First-principles data

Compound & Space group & Case & measured & Functional & Remark & Result \\
\hline
Ti4NbN4 & #156 & - & - & r²SCAN & - & density 5.91 g/cm³; energy above competing phases 44 meV/atom; cohesive energy 6.62 eV/atom; states at Fermi level 0.43 per eV per atom \\
AlSnF5 & #14 & (11-1) surface plane & - & r²SCAN & - & surface energy 0.42 J/m² \\
Ca2NiO4 & Pbam & temperature: 600, bands: hse06, doping: 21 & - & r²SCAN's bands fitted to HSE06's (with spin-orbit coupling) & - & band gap of the bands used, in HSE06 with spin-orbit coupling, negative for an overlap 2.06 eV \\
Lu3MgAs3Te & #217 & - & - & r²SCAN & - & formation energy -1.46 eV per atom \\
xenon(II) fluoride & #194 & - & - & HSE06+D3 & - & volume 26.3 Å³ per atom \\
chalcopyrite-type zinc germanium diphosphide & - & - & - & r²SCAN & - & electron mass in the lightest direction 0.32 mₑ; electron mass in the heaviest direction 0.48 mₑ; density-of-states mass of the electrons 1.12 mₑ; electrons' distance to the next band at their edge 0.37 eV; electrons' least distance to the next band, among the states near their edge 0.00 eV; distance from the electrons' edge to the other spin's 0.00 eV \\
CuSbSe & #60 & - & - & HSE & - & calculated band gap 0.53 eV \\
Y2(CN2)3 & C2/m & - & - & HSE & - & lattice thermal conductivity in its best direction at 300 K by the Boltzmann equation in HSE06 12.45 W/(m K) \\
Sc4Co2Cd2In3 & P2/m & - & - & r²SCAN+DMFT at 600 K with a fixed double counting & with mostly assumed scattering & paramagnet's electronic thermal conductivity at 600 K by DMFT 32.4 W/(m K) \\
Hf3S4 & #160 & - & - & r²SCAN & - & volume 19.6 Å³ per atom \\
Ba2Nb5O9 & P4/mmm & - & - & r²SCAN & - & bulk modulus 194 GPa \\
Sc3SbTe2 & Immm & (103) surface & - & r²SCAN+rVV10 & - & work function 3.50 eV \\
Y2HfN3 & #71 & - & - & r²SCAN & - & density 8.22 g/cm³; energy above competing phases 22 meV/atom; cohesive energy 6.79 eV/atom; states at Fermi level 0.18 per eV per atom \\
Si2O(BO3)2 & #8 & - & - & HSE & - & calculated band gap 7.41 eV \\
ZrNb2 & #164 & - & - & r²SCAN & - & net magnetic moment 0.00 μB per atom \\
ThFe4Sb12 & #204 & - & - & r²SCAN & - & shear modulus 71 GPa; Young's modulus 173 GPa \\
Mg13Se7S6 & #148 & - & - & GGA-PBEsol & - & net magnetic moment 0.00 μB per atom \\
rock-salt indium monoantimonide & - & - & InSb (F-43m): formation enthalpy = -30.5 kJ/mol & r²SCAN+rVV10 & - & formation energy -0.06 eV per atom \\
Ca3PbTe4 & Pm-3m & - & - & r²SCAN+rVV10 & - & density 5.31 g/cm³; energy above competing phases 6 meV/atom; cohesive energy 4.03 eV/atom \\
ZrOS & R-3m & - & - & HSE06 with independent particles & - & Abbe number on HSE06's bands 13.7; electronic permittivity by independent particles on HSE06's bands 5.41; absorption coefficient at 193 nm on HSE06's bands 49.04 per μm \\
Sc3C2S2 & #12 & - & - & r²SCAN & - & density 3.48 g/cm³; energy above competing phases 134 meV/atom; cohesive energy 6.12 eV/atom; states at Fermi level 0.39 per eV per atom \\
BaAgTiSbO6 & #216 & temperature: 300 & - & Boltzmann equation in r²SCAN & - & mean width of the phonons, as a share of their frequency, in r2SCAN at 300 K 8.1 % \\
Zr2AlN & P63/mmc & - & - & r²SCAN & - & shear modulus 104 GPa; Young's modulus 254 GPa \\
Pr5OsTl2 & #55 & - & - & r²SCAN & - & density 8.76 g/cm³; energy above competing phases 11 meV/atom; states at Fermi level 0.83 per eV per atom \\